According to PBE+D3, rutile GeO2 [P4_2/mnm] has an atomic volume of 9.8 Å3/atom. Measurements on it find a volume of 9.23 Å³/atom (diffraction).

At the DFT-r2SCAN level, CK2O3 [P6_3/mmc] shows a density of 2.353 g/cm^3, an average nearest-neighbour interatomic distance of 1.788 Å, an a-axis length of 5.754 Å, a length of lattice vector c of 6.803 Å and a mean bond length between the K site and its 6 nearest neighbours of 2.773 Å. Measurements on CK2O3 (P63/mmc) find a = 5.66 Å (α, 773 K). Measurements on CK2O3 (P21/c) find a density of 2.4 g/cm³.

At the GW (G0W0 from PBEsol) level, T2-Al2C2Mg [P-3m1] shows a calculated band gap of 2.45 eV.

At the vdW-DF-C09 level, MgO8Sn7 [R3m] shows a hole effective mass mh* harmonically averaged over directions of 1.856 m_0.

According to DFT-PBE, a free-standing 2D crystal of NbSe2 (+2.4% in-plane biaxial strain) has a wavenumber of the lowest-lying optical phonon at the Brillouin zone centre (negative if imaginary) of 118.2 cm⁻¹.

At the DFT-PBE level, Sc5Ga2N7 [C2/m] (on the lattice of Sc5In2N7) shows a calculated Eg (direct) of 1.045 eV.

According to LDA (VWN), Co2HfSi2 [I4/mmm] (-1.2% equibiaxial strain in (001)) has a density of electronic states g(E) within roughly 0.2 eV on either side of the Fermi level of 0.455 states/eV per atom.

At the PET-OMat-S (machine-learned potential) level, Ge2PbSi [P3m1] shows a formation enthalpy of 0.24 eV per atom.

According to DFT-r2SCAN, ordered W0.5Mo0.5O3 [Cmm2] (remark: doubtful) has an electron effective mass of 0.43 m_0.

At the HSE06@PBE level, AsCa6N2Sb [Fm-3m] shows a calculated band gap of 1.57 eV.

At the DFT-PBEsol level, CsCl-type CoSi [Pm-3m] shows a total magnetic moment per atom of 0.27 μB per atom.

At the PBE+D3(BJ) level, CdO [P42/mnm] shows a shear modulus (VRH average) of 11.87 GPa, a Hill Young's modulus EH of 33.97 GPa, an energy relative to zinc blende of 18.61 meV atom⁻¹ and a polycrystalline Poisson's ratio ν (Hill average) of 0.431.